Simulation summary

[r2SCAN] Mo2KO2Cl6 (#12): Néel temperature = 137 K, highest magnon speed = 11 km s⁻¹
[r2SCAN] CrCu3Li4O8 (#166): Néel temperature = 240 K, mean-field transition temperature TMF = 424 K, Weiss temperature = -149 K, energy width of the spin-wave spectrum = 179 meV
[r2SCAN] ScZr2Mn (I4/mmm): Néel temperature = 814 K, mean-field transition temperature TMF = 1000 K, Weiss temperature = 0.65 K, energy width of the spin-wave spectrum = 199 meV, highest magnon speed = 78 km s⁻¹, minimum spin-wave velocity = 46 km s⁻¹
[r2SCAN] CaMnO3 (Imma): Néel temperature = 90 K, mean-field transition temperature TMF = 138 K, Weiss temperature = -204 K, energy width of the spin-wave spectrum = 30 meV, highest magnon speed = 9.5 km s⁻¹ [expt.: CaMnO3 (perovskite, Pnma): Néel temperature 123 K]
[r2SCAN] PtVZr2 (#123): Néel temperature = 77 K, mean-field transition temperature TMF = 149 K, Weiss temperature = 141 K, energy width of the spin-wave spectrum = 81 meV
[r2SCAN] CrRu4Al3 (P4/mmm): Néel temperature = 288 K
[r2SCAN] Bi2MnZr3Sc3 (#189): Néel temperature = 103 K, mean-field transition temperature TMF = 371 K, Weiss temperature = 326 K, energy width of the spin-wave spectrum = 176 meV
[r2SCAN] Fe2Na4K2O5 (#136): Néel temperature = 47 K
[r2SCAN] Ti2AuIn (P4/mmm): Néel temperature = 180 K, mean-field transition temperature TMF = 329 K, Weiss temperature = 249 K
[r2SCAN] Ru2NiSr3O9 (#164): Néel temperature = 279 K, mean-field transition temperature TMF = 463 K, Weiss temperature = -88 K, energy width of the spin-wave spectrum = 200 meV, highest magnon speed = 16 km s⁻¹
[r2SCAN] VNiMg14O16 (#47): Néel temperature = 92 K, minimum spin-wave velocity = 1.4 km s⁻¹
[r2SCAN] TiNbMnFe (P4mm): Néel temperature = 356 K, mean-field transition temperature TMF = 451 K, energy width of the spin-wave spectrum = 297 meV, highest magnon speed = 30 km s⁻¹, minimum spin-wave velocity = 17 km s⁻¹
[r2SCAN] MoMnP (Pnma): Néel temperature = 391 K, mean-field transition temperature TMF = 525 K, Weiss temperature = -133 K, energy width of the spin-wave spectrum = 222 meV, highest magnon speed = 52 km s⁻¹
[r2SCAN] YSc2 (C2/m): Néel temperature = 136 K, mean-field transition temperature TMF = 187 K, Weiss temperature = 95 K, energy width of the spin-wave spectrum = 213 meV
[r2SCAN] Sn4InV (#124) (remark: The state that began with all its spins parallel has lost its moments, and lies 100 meV per spin above this order in r2SCAN, which is far less than parallel spins do in the model. So its spins don't follow the model, and none of these values can be relied on): Néel temperature = 740 K
[r2SCAN] MnKP (#129): Néel temperature = 347 K, highest magnon speed = 36 km s⁻¹
[r2SCAN] NiRa2N2 (#139): Néel temperature = 68 K
[r2SCAN] InAgY6 (#139): Néel temperature = 488 K, mean-field transition temperature TMF = 632 K, Weiss temperature = 170 K, minimum spin-wave velocity = 58 km s⁻¹
[r2SCAN] TiCoSn (Pnma): Néel temperature = 189 K, mean-field transition temperature TMF = 300 K, Weiss temperature = 222 K, highest magnon speed = 22 km s⁻¹, minimum spin-wave velocity = 18 km s⁻¹
[r2SCAN+U] EuPbTe2 (#123): Néel temperature = 20 K, mean-field transition temperature TMF = 28 K, Weiss temperature = -24 K, energy width of the spin-wave spectrum = 2.3 meV, highest magnon speed = 1.2 km s⁻¹
[r2SCAN] MnTi2 (#63) (remark: The state that began with all its spins parallel has moments of quite other sizes, and lies 60 meV per spin above this order in r2SCAN, which is far more than in the model. So its spins don't follow the model, and none of these values can be relied on): Néel temperature = 221 K, energy width of the spin-wave spectrum = 294 meV, highest magnon speed = 28 km s⁻¹, minimum spin-wave velocity = 16 km s⁻¹
[r2SCAN] PdNiLa2O6 (#148): Néel temperature = 84 K, mean-field transition temperature TMF = 110 K, Weiss temperature = -117 K, energy width of the spin-wave spectrum = 32 meV, highest magnon speed = 21 km s⁻¹
[r2SCAN] AlFeO3 (#62): Néel temperature = 250 K, mean-field transition temperature TMF = 411 K, Weiss temperature = -524 K, energy width of the spin-wave spectrum = 47 meV, highest magnon speed = 14 km s⁻¹, minimum spin-wave velocity = 10 km s⁻¹
[r2SCAN] Al5FeY (#123): Néel temperature = 791 K, mean-field transition temperature TMF = 979 K, highest magnon speed = 210 km s⁻¹, minimum spin-wave velocity = 140 km s⁻¹
[r2SCAN] Al8Mn4Sc (#139) (remark: With all its spins parallel, the crystal lies 22 meV per spin above this order in r2SCAN, which is far less than in the model. So its spins don't follow the model, and none of these values can be relied on): Néel temperature = 764 K, minimum spin-wave velocity = 56 km s⁻¹
[r2SCAN] Li3RuO4 (P2/c): Néel temperature = 43 K, mean-field transition temperature TMF = 87 K, Weiss temperature = -160 K, energy width of the spin-wave spectrum = 18 meV, highest magnon speed = 6.7 km s⁻¹, minimum spin-wave velocity = 4.1 km s⁻¹ [expt.: Néel temperature 40 K (by neutron diffraction, on a powder), highest magnon energy 8.5 meV (at 5 K, by inelastic neutron scattering, on a powder)]
[r2SCAN] FeCe4O10 (#13): Néel temperature = 246 K, mean-field transition temperature TMF = 526 K
[r2SCAN] Al3Co2La (#63): Néel temperature = 298 K
[r2SCAN] VNi (Pmma) (remark: The state that began with all its spins parallel has moments of quite other sizes, and lies 51 meV per spin above this order in r2SCAN, which is far less than in the model. So its spins don't follow the model, and none of these values can be relied on): Néel temperature = 243 K, mean-field transition temperature TMF = 500 K, energy width of the spin-wave spectrum = 345 meV
[r2SCAN] SrYCu2O5 (P4/mmm): Néel temperature = 273 K
[r2SCAN] GaNbFe2 (#123): Néel temperature = 988 K, mean-field transition temperature TMF = 1270 K, Weiss temperature = 256 K, energy width of the spin-wave spectrum = 712 meV, highest magnon speed = 96 km s⁻¹, minimum spin-wave velocity = 80 km s⁻¹
[r2SCAN] Al2HfSc4 (#166): Néel temperature = 109 K, mean-field transition temperature TMF = 174 K